DFT results

SnGe6Si [R3m], +2% biaxial strain in the (11-20) plane, other dimensions held by GGA-PBEsol → density of states within about 0.2 eV of the Fermi energy 0.044 states/eV per atom, E$_{strained}$ − E$_{unstrained}$ 8.706 meV per atom, mean in-plane stress (negative in compression) 2.922 GPa
barium hafnium ruthenium oxide Ba₂HfRuO₆ [P4/mmm, tetragonal], -1.6% isotropic strain within the (001) plane by r²SCAN (remark: not the ground state; doubtful) → E$_{strained}$ − E$_{unstrained}$ 7.080 meV per atom
Cs$_2$AgScCl$_6$ [No. 225] by GGA-PBE → lowest zone-center optical phonon frequency (negative if imaginary) 35.09 cm-1
LaB6 [Pm-3m], -1.5% uniaxial strain along [001] by GGA-PBEsol → volume per atom 9.9 Å³ per atom [observed: unstrained LaB6 (Pm-3m): volume 10.26 Å³/atom (diffraction)]
Si6Ge5Sn [P3m1] by MACE-MPA-0 (machine-learned potential) → volume per atom 22.7 Å³ per atom
TiWNi$_4$ [No. 216] by GGA-PBE → magnetic moment per atom 0.31 μB per atom
Mg2CoVO6 [P21/m] by r²SCAN → magnetic moment per atom 0.00 μB per atom
TiTaNi$_3$Al$_3$ [No. 160] by PET-OMat-S (machine-learned potential) → volume per atom 13.8 Å³ per atom
Pb$_2$ZrTiO$_6$ [No. 38] by GGA-PBEsol → calculated lowest direct band-gap energy E$_{dir}$ 2.200 eV
TiSnSSe$_3$, isolated sheet, -1% uniaxial strain along the shortest lattice vector by LDA → E$_{strained}$ − E$_{unstrained}$ 0.909 meV per atom, uniaxial stress as force per unit width (positive for tension) -0.712 N/m
SrHg [No. 221] by GGA-PBE → unit cell dimension a 4.019 Å, density 7.370 g/cm3, average distance from each atom to its closest neighbor 3.481 Å [observed: a = 3.955 Å (B2)]
BiGaS$_3$, isolated sheet by PBE+D3(BJ) → valence band maximum below the vacuum level 6.01 eV
HfWTe$_8$ [No. 89], biaxially strained by -2.25% in the (001) plane by MACE-MPA-0 (machine-learned potential) → E$_{strained}$ − E$_{unstrained}$ 9.917 meV per atom, mean in-plane stress (negative in compression) -2.474 GPa
c-BP by PET-OMAD-S (machine-learned potential) → volume per atom 11.5 Å³ per atom [observed: volume 11.77 Å³/atom (diffraction)]
Sr$_2$BiTaO$_6$ [No. 25], constrained to the Ba$_2$BiTaO$_6$ lattice by GGA-PBEsol (remark: doubtful) → harmonic average of the effective mass of holes over crystal directions 1.148 m_e
NaLi3H8N4 [C2] by r²SCAN → volume per atom 8.9 Å³ per atom
Nb$_2$Cr$_2$CN [No. 99], biaxially strained by -2.25% in the (001) plane by r²SCAN → density of states within about 0.2 eV of the Fermi energy 0.333 states/eV per atom, E$_{strained}$ − E$_{unstrained}$ 25.94 meV per atom, mean in-plane stress (negative in compression) -17.26 GPa
Sb2Sr2CdFe2O8 [I4/mmm] by optB86b-vdW+U (remark: doubtful: the average over energy may be far from the value at the Fermi level itself, and can even change the other way) → density of states within about 0.4 eV of the Fermi energy 0.099 states/eV per atom, spin polarisation of the electronic states near the Fermi level 26.10 %
AlBN$_2$ [No. 156], biaxially strained by -2.4% in the (0001) plane by HSE06@PBE → calculated lowest direct band-gap energy E$_{dir}$ 6.611 eV
molybdenum rhenium sulfide Mo₃ReS₈ [P-6m2] by r2SCAN+D3(BJ)-ATM → volume per atom 18.1 Å³ per atom
ordered Nb$_{0.5}$Ta$_{0.5}$C [No. 187] by PET-OMat-S (machine-learned potential) → modulus of rigidity (Hill average) 57.10 GPa, modulus of elasticity (Hill average) 158.1 GPa, Hill-averaged Poisson ratio 0.385
AlBNP [No. 156] by optB88-vdW → density of states within about 0.2 eV of the Fermi energy 0.135 states/eV per atom
RuCoAl$_2$ [No. 225] by GGA-PBEsol → mean carrier speed at the Fermi energy 4.700 10⁵ m/s
RuNiGe$_4$ [No. 166], biaxially strained by +2% in the (11$\bar{2}$0) plane by GGA-PBEsol → unit cell dimension a 4.087 Å, unit-cell parameter c 20.52 Å, density 7.749 g/cm3, average distance from each atom to its closest neighbor 2.475 Å, shortest Ni nearest-neighbour distance 2.465 Å, longest Ni–neighbour distance in the first coordination sphere 2.516 Å
La$_2$AlTaO$_7$ [No. 65] by RPBE (remark: doubtful) → harmonic average of the effective mass of holes over crystal directions 1.504 m_e
PbZnSe$_2$ [No. 166], constrained to the PbCdSe$_2$ lattice by GGA-PBEsol → calculated band gap 0.00 eV
In$_2$BSb$_3$ [No. 44], -1.2% [001] uniaxial strain by r²SCAN → longest B–neighbour distance in the first coordination sphere 2.461 Å, average transverse strain 0.400 %
rock-salt SnSb [No. 225], +0.5% [001] uniaxial strain by r²SCAN → density of states within about 0.2 eV of the Fermi energy 0.392 states/eV per atom, mean carrier speed at the Fermi energy 14.36 10⁵ m/s, E$_{strained}$ − E$_{unstrained}$ 0.246 meV per atom, σ (uniaxial, tension positive) 0.605 GPa
HfWMo2N4 [P2/m], +3% shear strain between [010] and [100] by PET-OMat-S (machine-learned potential) → E$_{strained}$ − E$_{unstrained}$ 4.158 meV per atom, tangential stress 4.244 GPa
GaP by MACE-MPA-0 (machine-learned potential) → modulus of rigidity (Hill average) 41.22 GPa, modulus of elasticity (Hill average) 105.6 GPa, C$_{11}$ 120.6 GPa, C$_{12}$ 60.00 GPa, C$_{44}$ 50.65 GPa, Hill-averaged Poisson ratio 0.281 [observed: shear modulus 56.5 GPa, Young's modulus 142 GPa, C11 141.2 GPa (single crystal, 300 K), C12 63 GPa (cubic, single crystal, 298 K), C44 70.47 GPa (single crystal, 300 K), Poisson's ratio 0.305 (298 K)]
ordered W$_{0.25}$Mo$_{0.75}$Se$_2$ [No. 187] by rVV10 → formation energy -0.55 eV/atom
ordered GeS₀.₂₅Se₀.₂₅Te₀.₅ [P1, #1] by LDA (remark: doubtful: it includes the strain energy of another functional's geometry) → energy per atom referenced to the Pm-ordered phase with 33% unlike pairs 4.112 meV per atom